First-principles data

crystal  symmetry  system  functional  remark  result  experimental value
4H-ZnS  -  -  HSE06@PBE  -  calculated lowest direct band-gap energy E_dir 3.437 eV  band gap 3.85 eV (4H)
Y2PN2  I4/mmm, #139  cell parameters taken from U2PN2  BEEF-vdW  -  mean density of states in a window of roughly ±0.2 eV centred on E_F 0.884 states/eV per atom  -
CCl2F3I  Cmce, #64  +2.4% uniaxial deformation along [001]  HLE16  -  calculated lowest direct band-gap energy E_dir 2.245 eV  -
Rb2PdF3Cl  Amm2, #38  -  DFT (PBEsol)  -  formation energy from the elements -1.96 eV per atom  -
wurtzite-stannite Cu2CdSiSe4  -  -  DFT (PBEsol)  -  strong-absorption edge at α = 10 × 10⁴ cm⁻¹ 2.052 eV; reflectivity at 589 nm 33.15 %; index of refraction at 589 nm 3.632; extinction coefficient k at 589 nm 0.525; index of refraction at 193 nm 1.902; extinction coefficient k at 193 nm 1.971  -
Ga4P2AsSb  P3m1, #156  (0001) in-plane biaxial strain of +3%, no out-of-plane cell relaxation  WC  -  calculated E_gap 0.00 eV  -
Co3Cu  P63/mmc  -  AM05  -  formation energy from the elements 0.11 eV per atom  -
SrMg2As2O8  R-3, #148  -  B1WC  -  calculated E_gap 5.26 eV  -
Rb2AgHoF6  I4/m, #87  -  DFT (PBEsol)  -  max. atomic spin moment m_s 3.830 Bohr magnetons  -
LiYbAg2Sb2  P-3m1, #164  (0001) in-plane biaxial strain of +3%, no out-of-plane cell relaxation  hybrid DFT (HSE06)  -  mean density of states in a window of roughly ±0.2 eV centred on E_F 0.338 states/eV per atom  -
beta-KrF2  -  pressurized to 2 GPa  HSE06+D3  without LO-TO splitting  maximum zone-center phonon frequency (no LO-TO splitting) 556 cm-1  -
Y6ScInN8  P2/m, #10  -1% equibiaxial strain in (100)  DFT (r2SCAN)  -  mean atomic volume 13.8 Å3/atom  -
elpasolite Cs2KTbCl6  -  -  PBEsol+SOC  -  net magnetic moment μ 0.59 Bohr magnetons per atom  -
Zr2V4TaMoGe4  I4mm, #107  -  hybrid DFT (HSE06)  -  mean atomic volume 15.6 Å3/atom  -
Ca2V2Ni11Pd  I4/mmm, #139  pressurized to 4 GPa  DFT (r2SCAN)  -  volumetric change -2.536 %  -
EuCuAs  P4/nmm, #129  -  DFT (PBEsol)  -  mean density of states in a window of roughly ±0.2 eV centred on E_F 1.520 states/eV per atom; spin polarisation of the electronic states near the Fermi level 96.09 %; max. atomic spin moment m_s 6.563 Bohr magnetons; relative total energy (I41md phase taken as zero) 48.74 meV atom⁻¹  EuCuAs (P63/mmc): ordered moment 6.95 μB (for Eu, at 1.5 K, by neutron diffraction, on a powder)
Hf4Si2CO  P-3m1, #164  -  SevenNet-0 (machine-learned potential)  doubtful: it relaxed to a cell whose proportions differ from the given one's by over 8%; without LO-TO splitting  maximum zone-center phonon frequency (no LO-TO splitting) 481 cm-1  -
Zn2In2GaGe  P1, #1  +1.6% equibiaxial strain in (001)  DFT (PBEsol)  -  mean atomic volume 19.9 Å3/atom  -
Li2TeF6  P-31m, #162  P-31m atomic arrangement with 33% mixed pairs  DFT (PBEsol)  -  electron band mass 2.61 m_e  -
C9H4Cl3IO  P-1  -  HSE06+D3(BJ)  -  calculated E_gap 4.39 eV  -
CoNi4Cu3  Cmmm, #65  -  DFT (PBEsol)  -  net magnetic moment μ 0.46 Bohr magnetons per atom  -
CoAu5In2Bi2  P3m1, #156  pressurized to 2 GPa  DFT (r2SCAN)  -  cell length a 4.470 Å; c-axis lattice parameter 12.36 Å; density 13.14 g/cm3; mean NN distance 2.738 Å; distance from gold to the closest atom in its first coordination shell 2.727 Å; maximum distance from Au to its first-shell neighbors 3.489 Å  -
Mo4Se6TeS  P1  -  r²SCAN+D3(BJ)-ATM  -  mean density of states in a window of roughly ±0.4 eV centred on E_F 0.252 states/eV per atom  -
Co2Al2Cu3  I4mm, #107  -  DFT (PBEsol)  -  formation energy from the elements -0.17 eV per atom  -
Be2Zn3S3Te2  R3m, #160  sheared by +3.6% between the [0001] and [1-100] axes  r²SCAN+SOC  -  electron band mass 0.23 m_e  -
BiSbO4  I4_1/amd, #141  cell parameters taken from BiVO4  DFT (r2SCAN)  -  bulk modulus K 190 GPa  -
VSe2  R3m, #160  -  HSE06+D3(BJ)  -  net magnetic moment μ 0.36 Bohr magnetons per atom  -
RuCo2NiGe2  P3m1, #156  -  PET-OMat-S (machine-learned potential)  -  formation energy from the elements -0.09 eV per atom  -
Sc5In2N7  C2/m, #12  C2/m atomic arrangement with 48% mixed pairs  PET-OMAD-S (machine-learned potential)  -  E_rel (reference: C2/m ordering, 38% unlike pairs) 9.230 meV atom⁻¹  -
HfSe2  P6_3/mmc, #194  -  optPBE-vdW  -  bulk modulus K 32 GPa  -
Ag3InAl2Se6  I-42d, #122  -  hybrid DFT (HSE06)  -  mean atomic volume 25.9 Å3/atom  -
Ta3CoAu2Zn6  Cmmm, #65  -  optB86b-vdW  not the ground state  net magnetic moment μ 0.10 Bohr magnetons per atom  -